[r²SCAN] ordered CdSe0.375Te0.625 (#6), -2.4% uniaxial strain along [010]: lattice constant a = 7.924 Å, lattice constant b = 4.421 Å, lattice constant c = 15.05 Å, density = 5.661 g/cm³, mean distance to the nearest neighbour = 2.721 Å, shortest distance from Te to its first shell of neighbours = 2.791 Å
[GGA-PBE] RuCo4Si10 (R-3m), -3% uniaxial strain along [0001]: lattice constant a = 3.825 Å, lattice constant c = 46.71 Å, density = 5.198 g/cm³, mean distance to the nearest neighbour = 2.296 Å, shortest distance from Ru to its first shell of neighbours = 2.429 Å, longest distance from Ru to its first shell of neighbours = 2.494 Å
[GGA-PBE] La2ScFeO6 (#123): lattice constant a = 3.985 Å, lattice constant c = 7.862 Å, density = 6.313 g/cm³, mean distance to the nearest neighbour = 2.110 Å, shortest distance from Fe to its first shell of neighbours = 1.878 Å, longest distance from Fe to its first shell of neighbours = 1.992 Å
[GGA-PBEsol] C14 TiZn2, -1.5% biaxial strain in the (0001) plane: lattice constant a = 4.907 Å, lattice constant c = 8.097 Å, density = 7.027 g/cm³, mean distance to the nearest neighbour = 2.564 Å, shortest distance from Ti to its first shell of neighbours = 2.871 Å, longest distance from Ti to its first shell of neighbours = 3.028 Å; vs observed: unstrained TiZn2 (MgZn2 type (C14), P63/mmc): a = 5.064, c = 8.21 Å (X-ray diffraction)
[r²SCAN] Hf3SnO8 (P-4m2), at 6 GPa: lattice constant a = 3.536 Å, lattice constant c = 10.34 Å, density = 10.04 g/cm³, mean distance to the nearest neighbour = 2.035 Å, shortest distance from Hf to its first shell of neighbours = 2.032 Å, longest distance from Hf to its first shell of neighbours = 2.036 Å
[GGA-PBEsol] LiAgSe (#129), +1% biaxial strain in the (001) plane: lattice constant a = 4.023 Å, lattice constant c = 6.469 Å, density = 6.148 g/cm³, mean distance to the nearest neighbour = 2.593 Å, shortest distance from Ag to its first shell of neighbours = 2.672 Å, longest distance from Ag to its first shell of neighbours = 2.999 Å
[r²SCAN] HfWTi2O8 (#8), +4.5% uniaxial strain along [010]: lattice constant a = 12.08 Å, lattice constant b = 4.110 Å, lattice constant c = 6.583 Å, density = 6.196 g/cm³, mean distance to the nearest neighbour = 1.911 Å, shortest distance from O to its first shell of neighbours = 1.759 Å
[GGA-PBE] CdZn3S3Se (Cm), -0.8% biaxial strain in the (001) plane: lattice constant a = 14.66 Å, lattice constant b = 3.939 Å, lattice constant c = 6.933 Å, density = 4.517 g/cm³, mean distance to the nearest neighbour = 2.387 Å, shortest distance from Se to its first shell of neighbours = 2.472 Å
[GGA-PBEsol] double perovskite Ba2CaOsO6, +0.5% biaxial strain in the (111) plane (remark: not the ground state): lattice constant a = 8.337 Å, density = 6.890 g/cm³, mean distance to the nearest neighbour = 2.157 Å, shortest distance from Ba to its first shell of neighbours = 2.929 Å, longest distance from Ba to its first shell of neighbours = 2.961 Å, strain normal to the (111) plane = -0.472 %; vs observed: unstrained Ba2CaOsO6 (double perovskite, Fm-3m): a = 8.319 Å
[LDA] monoclinic Ga2S3 (#9): lattice constant a = 10.93 Å, lattice constant b = 6.295 Å, lattice constant c = 6.937 Å, density = 3.826 g/cm³, mean distance to the nearest neighbour = 2.232 Å, β of the conventional cell = 121.0 °; vs observed: a = 11.127, b = 6.412, c = 7.038 Å (monoclinic alpha'-Ga2S3, 300 K, powder XRD, on the paper's own axes), density 3.77 g/cm³ (monoclinic, wurtzite superstructure)
[r²SCAN] Pd2Ni6Ge7Si (Pm), +1% biaxial strain in the (001) plane: lattice constant a = 5.492 Å, lattice constant b = 3.483 Å, lattice constant c = 11.68 Å, density = 8.184 g/cm³, mean distance to the nearest neighbour = 2.356 Å, shortest distance from Ni to its first shell of neighbours = 2.236 Å
[PBE+D3(BJ)] MoReS4 (#187): lattice constant a = 3.139 Å, lattice constant c = 11.92 Å, density = 6.698 g/cm³, mean distance to the nearest neighbour = 2.398 Å, shortest distance from S to its first shell of neighbours = 2.396 Å, longest distance from S to its first shell of neighbours = 2.399 Å